Benchmark for KCu2TaSe4 (Ama2)

Volume. Calculations give 26.26 Å³/atom with DFT (r2SCAN), 27.24 Å³/atom with hybrid DFT (HSE06), 27.24 Å³/atom with DFT (PBE), 26.34 Å³/atom with r2SCANh, 25.32 Å³/atom with r2SCAN+rVV10, 26.21 Å³/atom with PET-MAD-S 1.6 (machine-learned potential) and 24.85 Å³/atom with DFT (PBEsol). Measurements give 25.52 Å³/atom (diffraction).